Simulation summary

compound & symmetry & system & functional & result & experiment \\
\hline
tetragonal MgGaCH & P4/mmm & constrained to the MgAlCH lattice & PBEsol & calculated bandgap energy 0.00 eV & - \\
trigonal tellurium & P3$_1$21 & - & LDA & atomic volume 31.4 Å³ per atom & volume = 33.77 Å³/atom (diffraction) \\